Mo2RhPt [P3m1, #156] by DFT-PBEsol -> calculated bandgap energy 0.00 eV
WGePbO6 [P2, #3], at 1 gigapascals by HSE06@PBE -> calculated bandgap energy 4.79 eV
CdZnSn4O10 [Amm2, #38], ε_biax = +2% in the (010) plane, all other strains zero by HSE06@PBE -> calculated bandgap energy 2.14 eV
Te3MoO12 [P4mm, #99], in the unit cell of W3MoO12 by optB88-vdW -> calculated bandgap energy 0.00 eV
Lu2Si2O7 [C2/m] by DFT-PBE (remark: doubtful) -> calculated bandgap energy 4.85 eV; vs experimental value: optical gap 7.15 eV (10 K, exciton peak in synchrotron VUV luminescence excitation)
YSc6InN8 [C2/m, #12], at 12 gigapascals by DFT (LDA) -> calculated bandgap energy 0.25 eV
Sn2Cu5Te7 [C2, #5] by DFT-PBEsol -> calculated bandgap energy 0.00 eV
SnSi7 [P-43m], on the lattice of Si7Ge by DFT-PBE (remark: doubtful: the gap is so narrow that the bands may be crossed or inverted) -> calculated bandgap energy 0.11 eV
AlVO4 [I-4m2, #119], (100)-plane biaxial strain: +1% by GW (G0W0@PBE) -> calculated bandgap energy 1.58 eV
InGa5AlSb7 [R3m, #160], (10-10)-plane biaxial strain: +1.6% by DFT-PBE -> calculated bandgap energy 0.00 eV
Zr2WVSe8, nanosheet by hybrid DFT (HSE06) -> calculated bandgap energy 0.00 eV
AuAlSe2, nanosheet, in-plane strain: +0.75%, biaxial by PBE0@PBE -> calculated bandgap energy 2.02 eV
Th3Si2 [P4/mbm, #127], (100)-plane biaxial strain: +1% by DFT-PBEsol -> calculated bandgap energy 0.00 eV
RhPtO4 [Pmmm, #47] by DFT-PBE -> calculated bandgap energy 0.00 eV
Y2Ga2AlInN6 [P1, #1], P1 ordering, 57% unlike pairs by r2SCAN+D3(BJ)-ATM -> calculated bandgap energy 2.62 eV
AgIn2 [R-3m, #166] by revPBE -> calculated bandgap energy 0.00 eV; vs experimental value: AgIn2 (C16, I4/mcm): band gap 0 eV (a metal, no gap)